{"compound": "ordered Sb2S0.5Se1.5Te", "space_group": "Cm", "method": "SevenNet-0+D3(BJ) (machine-learned potential)", "cell volume per atom [Å3/atom]": 28}
{"compound": "ordered Ge0.8Si0.2", "space_group": "Imm2", "method": "GFN1-xTB (tight binding)", "cell volume per atom [Å3/atom]": 24}
{"compound": "ordered Al0.25Ga0.75H3", "space_group": "R-3m", "method": "PBEsol", "cell volume per atom [Å3/atom]": 12}
{"compound": "PtNi2", "space_group": "P-3m1", "method": "SevenNet-l3i5 (machine-learned potential)", "cell volume per atom [Å3/atom]": 13}
{"compound": "NaTl", "space_group": "Fd-3m", "method": "PBEsol", "cell volume per atom [Å3/atom]": 26, "lab value": "volume 25.97 Å³/atom (diffraction)"}
{"compound": "ZrSeS2", "space_group": "Pm", "method": "LDA", "cell volume per atom [Å3/atom]": 21}
{"compound": "Ge2BiSbSe5", "space_group": "Cm", "method": "PET-MAD-S 1.6 (machine-learned potential)", "cell volume per atom [Å3/atom]": 28}
{"compound": "L12 Au3Ni", "method": "EAM (force field)", "cell volume per atom [Å3/atom]": 16}
{"compound": "ScCrFeCoO6", "space_group": "R3", "method": "r²SCAN", "cell volume per atom [Å3/atom]": 10}
{"compound": "In4AlSb5", "space_group": "Cm", "method": "PBE", "cell volume per atom [Å3/atom]": 35}
{"compound": "Li3PSe2S2", "space_group": "Fmm2", "method": "PBE+D3(BJ)", "cell volume per atom [Å3/atom]": 20}
{"compound": "ZrBeSi", "space_group": "P63/mmc", "method": "PBEsol", "cell volume per atom [Å3/atom]": 14}
{"compound": "Fe", "space_group": "Fm-3m", "method": "PBE", "remark": "doubtful", "cell volume per atom [Å3/atom]": 10, "lab value": "Fe (Im-3m): volume 11.76 Å³/atom (298 K, diffraction)"}
{"compound": "ordered SnS0.5Te1.5", "space_group": "P2/m", "method": "PBE+D3(BJ)", "cell volume per atom [Å3/atom]": 28}
{"compound": "Bi4AsTe3SeBr", "space_group": "Cm", "method": "PBE+D3(BJ)", "cell volume per atom [Å3/atom]": 31}
{"compound": "Mo5WRe2", "space_group": "P-4m2", "method": "RPBE", "cell volume per atom [Å3/atom]": 16}
{"compound": "GaTa4Se8", "space_group": "F-43m", "method": "PBEsol", "cell volume per atom [Å3/atom]": 21, "lab value": "volume 21.37 Å³/atom (293 K, diffraction)"}
{"compound": "ordered InSb0.5P0.5", "space_group": "P-4m2", "method": "revTPSS", "cell volume per atom [Å3/atom]": 30}
{"compound": "fcc Au", "method": "PET-OMat-S (machine-learned potential)", "cell volume per atom [Å3/atom]": 18, "lab value": "volume 16.96 Å³/atom (diffraction)"}
{"compound": "SiGe", "space_group": "Amm2", "method": "PBE", "cell volume per atom [Å3/atom]": 22}
{"compound": "ordered SnSi1.5Ge0.5C2", "space_group": "R3m", "method": "MACE-MPA-0 (machine-learned potential)", "cell volume per atom [Å3/atom]": 15}
{"compound": "SnPbSi2Ge4", "space_group": "I-4", "method": "GFN1-xTB (tight binding)", "cell volume per atom [Å3/atom]": 26}
{"compound": "MnP-type NiSi", "space_group": "Pnma", "method": "MACE-MPA-0 (machine-learned potential)", "cell volume per atom [Å3/atom]": 12, "lab value": "volume 12.09 Å³/atom (diffraction)"}
{"compound": "ThPtPb", "space_group": "P-62m", "method": "r²SCAN", "cell volume per atom [Å3/atom]": 25}
{"compound": "SiO2", "space_group": "Pna21", "method": "PBE", "cell volume per atom [Å3/atom]": 15, "lab value": "SiO2 (P3221): volume 12.57 Å³/atom (diffraction)"}
{"compound": "ordered Sc0.75In0.25N", "space_group": "Pmmm", "method": "PBEsol", "cell volume per atom [Å3/atom]": 12}
{"compound": "Y3BiO4SeS", "space_group": "Amm2", "method": "PBEsol", "cell volume per atom [Å3/atom]": 17}
{"compound": "cubic Rb2GeF6", "space_group": "Fm-3m", "method": "rSCAN", "cell volume per atom [Å3/atom]": 17, "lab value": "Rb2GeF6 (P63mc): volume 16.35 Å³/atom (diffraction)"}
{"compound": "L12 PdPt3", "method": "PBE", "cell volume per atom [Å3/atom]": 16}
{"compound": "IrNi2Pt2Al5", "space_group": "Cm", "method": "PBE", "cell volume per atom [Å3/atom]": 15}
{"compound": "La2YS3", "space_group": "Immm", "method": "PET-OMAD-S (machine-learned potential)", "cell volume per atom [Å3/atom]": 23}
{"compound": "ordered Mg0.2Zn0.8O", "space_group": "I-4", "method": "PBEsol", "cell volume per atom [Å3/atom]": 12}